DFT results

Experimentally, RhSn2 (I4/mcm) has a = 6.41, c = 5.656 Å (diffraction). the Rh-Sn compound RhSn2 (No. 140) was studied in HSE06, where its lattice parameter a equals 6.445 angstrom and its c lattice constant equals 5.604 angstrom.
Experiment gives PbNb3 (Pm-3n) a = 5.27 Å (Cr3Si type). A15 PbNb3 (No. 223) was studied in r2SCAN+D3, where its lattice parameter a equals 5.322 angstrom.
In the lab, OsO2 (P42/mnm) shows a = 4.51, c = 3.19 Å (tetragonal). Within vdW-DF-cx, OsO2 (osmium oxide) (No. 136) is found to have a lattice parameter a of 4.463 angstrom and a c lattice constant of 3.200 angstrom.
In experiments on C (P63/mmc), a = 2.46, c = 6.73 Å (graphite). graphite (C) (No. 194) was studied in PBEsol, where its lattice parameter a equals 2.459 angstrom and its c lattice constant equals 7.283 angstrom.
Experimentally, TaNi3 (P21/m) has a = 4.532, b = 5.125, c = 8.632 Å (quoted cell, on the paper's own axes). TaNi3 (P21/m) was studied in r2SCAN-L, where its lattice parameter a equals 4.530 angstrom, its b lattice parameter equals 5.111 angstrom, its c lattice constant equals 8.619 angstrom and its angle β between lattice vectors a and c equals 100.82 degrees.
In the lab, YbAs (Fm-3m) shows a = 5.698 Å (diffraction). NaCl-type YbAs was studied in r²SCAN, where its lattice parameter a equals 5.777 angstrom.
Experimentally, Bi2Ge3O9 (P63/m) has a = 7.006, c = 9.786 Å (diffraction). Bi2Ge3O9 (No. 176) was studied in r2SCAN+rVV10, where its lattice parameter a equals 6.953 angstrom and its c lattice constant equals 9.804 angstrom.
Al2SiO4(OH)2 (Pnma) was studied in PBE, where its lattice parameter a equals 9.047 angstrom, its b lattice parameter equals 8.646 angstrom and its c lattice constant equals 4.718 angstrom.
Measurements on TiSi2 (Fddd) find a = 4.8, b = 8.268, c = 8.552 Å (diffraction, on the paper's own axes). C54 TiSi2 (Fddd) was studied in optB86b-vdW, where its lattice parameter a equals 4.799 angstrom, its b lattice parameter equals 8.247 angstrom and its c lattice constant equals 8.545 angstrom.
When HfAu (P4/nmm) is measured, a = 3.46 Å (TiCu type (B11)). Within revPBE, the Hf-Au compound HfAu (No. 129) is found to have a lattice parameter a of 3.531 angstrom and a c lattice constant of 6.416 angstrom.
In the lab, AgIO3 (Pca21) shows a = 15.17, b = 7.265, c = 5.786 Å (diffraction, on the paper's own axes). Within LAK, AgIO3 (No. 29) is found to have a lattice parameter a of 15.285 angstrom, a b lattice parameter of 7.658 angstrom and a c lattice constant of 5.667 angstrom.
As measured, MnMoO4 (C2/m) has a = 10.469, b = 9.516, c = 7.143 Å (single crystal, single-crystal X-ray diffraction, on the paper's own axes). Within r2SCAN0, alpha-MnMoO4 (C2/m) is found to have a lattice parameter a of 10.479 angstrom, a b lattice parameter of 9.489 angstrom, a c lattice constant of 7.134 angstrom and an angle β between lattice vectors a and c of 106.19 degrees.
In experiments on SbI3 (R-3), a = 7.505, c = 20.966 Å (rhombohedral, 300 K, hexagonal setting, synchrotron powder XRD). Within HSE06+D3, trigonal SbI3 is found to have a lattice parameter a of 7.286 angstrom and a c lattice constant of 20.183 angstrom.
Within optB86b-vdW, CaTiSiO5 (C2/c) is found to have a lattice parameter a of 6.568 angstrom, a b lattice parameter of 8.724 angstrom, a c lattice constant of 7.040 angstrom and an angle β between lattice vectors a and c of 113.68 degrees.
When MnI2 (P-3m1) is measured, a = 4.16 Å. CdI2-type MnI2 was studied in SCAN, where its lattice parameter a equals 4.142 angstrom and its c lattice constant equals 7.050 angstrom.
Within rev-vdW-DF2, Tl3CuNb2Se12 (thallium copper niobium selenide) (No. 14) is found to have a lattice parameter a of 9.572 angstrom, a b lattice parameter of 13.290 angstrom, a c lattice constant of 16.980 angstrom and an angle β between lattice vectors a and c of 117.85 degrees.